ε-Ti2N (P42/mnm), +3% uniaxial strain along [100]; GFN1-xTB (tight binding); strain energy E_s: -89.11 meV/atom; uniaxial tensile stress (negative in compression): -4.907 GPa
TaSbSe5 (Pm); DFT (PBEsol) (remark: doubtful: it includes the strain energy of another functional's geometry); E_form: -0.2 eV/atom
Na6SiSe (P-6m2); DFT (PBEsol); mean atomic volume: 26 Å3/atom
NaFeSn2O6 (C2/c), +0.8% biaxial strain in the (001) plane; DFT (PBEsol) (remark: not the ground state); largest local spin magnetic moment μ_spin: 3.979 μ_B; strain energy E_s: 0.374 meV/atom; mean biaxial stress (tension positive): 0.720 GPa
PbZrO3 (P4mm), on the lattice of PbTiO3; DFT (PBEsol) (remark: without LO-TO splitting); top zone-centre optical mode: 728 cm^-1
CoNi2Cu (Cmmm); EAM (force field); mean atomic volume: 11 Å3/atom
CsGdCdSe3 (Cmcm); PBE+U; E_form: -1.6 eV/atom
beta-Si3N4 (P63/m); RPBE; mean atomic volume: 11 Å3/atom; vs experimental value: volume 10.42 Å³/atom (diffraction)